Formula, Symmetry, Case, Method, Remark, Result, experiment
Au1 Pt1 Rb1 S2, C2/m, -, r2SCAN+rVV10, -, net magnetization 0.00 μB per atom, -
C4 Ge1 Ta5, R3m, -, r²SCAN, -, density ρ 13.87 g/cm^3; signed distance to the hull of all other phases (positive above) 54 meV/atom; atomisation energy per atom 8.00 eV atom⁻¹; Fermi-level density of states 0.41 per eV per atom, -
Al4 Cu3 O12 Y1, Ia3̄, -, r²SCAN, -, ΔHf -2.04 eV atom⁻¹, -
I6 Na2 Se1, R3̄, -, r2SCAN+rVV10, -, net magnetization 0.00 μB per atom, -
O5 Ti1 U1, P2₁, -, r2SCAN+rVV10, -, average potential for lithium uptake down to 0.05 V 0.74 V; specific capacity Q for Li at potentials ≥ 0.05 V 708 mAh/g; volume expansion on discharge to 0.05 V vs. Li metal 62 %, -
Al2 I7 Na1, Fdd2, -, GGA-PBE, -, V/N 74.0 Å³/atom, -
Ca1 Cr1 H6 Na1, F4̄3m, -, r²SCAN, -, ΔHf -0.36 eV atom⁻¹, -
Cr2 Eu3 O7, I4/mmm, -, r²SCAN, -, net magnetization 0.00 μB per atom, -
F6 Mg1 Sn1, R3̄, -, r²SCAN, -, V/N 13.4 Å³/atom, -
AlAsO4, I41md, -, HSE, -, computed minimum direct energy gap 2.90 eV, -
Br9 Cs3 Y2, P3̄m1, -, r2SCAN+rVV10, -, computed bandgap energy 4.10 eV, -
Be4SiN4, P-4m2, -, r²SCAN, -, net magnetization 0.00 μB per atom, -
V2O3, Cmc21, -, GGA-PBE, -, V/N 16.2 Å³/atom, V2O3 (R-3c): volume 9.86 Å³/atom (diffraction)
Fe2 O5 P1, P4₁22, -, r2SCAN+U, -, net magnetization 0.00 μB per atom, -
Ge2SeS3, C2, -, r2SCANh, -, ΔHf -0.38 eV atom⁻¹, -
ZnTa2N3, Cm, -, r²SCAN, -, V/N 10.4 Å³/atom, -
Ga1 Pd1 Ta1, F4̄3m, -, r²SCAN, -, density ρ 11.09 g/cm^3; signed distance to the hull of all other phases (positive above) 203 meV/atom; atomisation energy per atom 5.25 eV atom⁻¹, -
O9 Pb1 W3, Cmcm, -, r²SCAN, -, density ρ 8.28 g/cm^3; signed distance to the hull of all other phases (positive above) 15 meV/atom; atomisation energy per atom 6.18 eV atom⁻¹; Fermi-level density of states 0.18 per eV per atom, -
Cs2 N2 S1 Zn3, P1̄, -, r²SCAN, -, ΔHf -0.42 eV atom⁻¹, -
Li1 Rh1 S6 Zr2, R3̄, -, r2SCAN+rVV10, -, V/N 20.1 Å³/atom, -
Cs2 Hf1 S3, C2/m, spin polarisation off, r²SCAN, -, V/N 30.1 Å³/atom, -
CsScCl3, P63/mmc, -, GGA-PBE, -, density ρ 3.09 g/cm^3; signed distance to the hull of all other phases (positive above) 19 meV/atom; atomisation energy per atom 3.85 eV atom⁻¹, -
Ni3 P1 V1, P4/nmm, -, r2SCAN+rVV10, the magnetic order is undecided, net magnetization 0.23 μB per atom, -
B6 Ba3 O16 Si2, P1̄, -, r²SCAN, -, signed distance to the hull of all other phases (positive above) -22 meV/atom, -
CaTiF6, Imma, -, r²SCAN, -, net magnetization 0.00 μB per atom, -
Co2 Fe1 Mg1, Fm3̄m, -, GGA-PBE, -, ΔHf 0.07 eV atom⁻¹, -
Ag2 Pb3 Se4, R3̄m, -, HSE, -, computed minimum direct energy gap 0.65 eV; computed band gap including spin-orbit coupling 0.18 eV, -
In2 Mg1 Te4, I4̄, -, r2SCANh, -, ΔHf -0.68 eV atom⁻¹, -
epsilon-VO(PO4), Cc, -, r2SCAN+U, -, density ρ 3.29 g/cm^3; signed distance to the hull of all other phases (positive above) -64 meV/atom, -
Fe4 Ge3 Ni4 O16, Pm, -, r²SCAN, the magnetic order is undecided, net magnetization 0.67 μB per atom, -
Au2 Gd2 Sn1, P4/mbm, -, r²SCAN, -, shear modulus μ 33 GPa; elastic modulus 88 GPa, -
Mn2Cl5, C2/c, -, r²SCAN, -, net magnetization 0.00 μB per atom, -